We ran GW (G0W0 from PBE) on InAlP2 (space group P-4m2) (biaxial ε_∥ = +0.8%, (001) plane) and found that its calculated smallest direct gap is 2.236 eV. In experiments on Al0.5In0.5P (alloy, F-43m), the smallest direct gap is 2.69 eV (film, 5 K).

We ran SevenNet-l3i5 (machine-learned potential) on MgZnO2 (space group P3m1) and found that its lowest optical phonon at the zone centre (negative if imaginary) is 129.2 cm⁻¹.

We ran vdW-DF-cx on SnGe3O7 (space group C2) and found that its mean electron mass is 1.16 electron masses.

We ran DFT-PBEsol on LiBaGaP2 (space group I-4m2) (uniaxial [001] strain of -2%) and found that its energy relative to the unstrained cell is 2.164 meV/atom and its uniaxial stress, positive in tension is -1.612 GPa.

When TiO2-II (space group Pbcn) (+1% uniaxial strain along [001], other dimensions held) is calculated with DFT (r2SCAN), the lowest optical phonon at the zone centre (negative if imaginary) is 139.7 cm⁻¹.

We ran rigid-ion Morse (force field) on GeTiO4 (space group P312) (remark: doubtful) and found that its volume is 22.0 Å³ per atom.

When CdHgZn2S4 (space group P3m1) is calculated with revPBE, the mean electron mass is 0.12 electron masses.

We ran DFT (r2SCAN) on TiSn3S4Te4 (space group C2/m) ([100]–[010] shear strain: +5.4%) and found that its mean distance to the nearest neighbour is 2.643 Å, its shortest distance from S to its first shell of neighbours is 2.434 Å and its longest distance from S to its first shell of neighbours is 2.680 Å.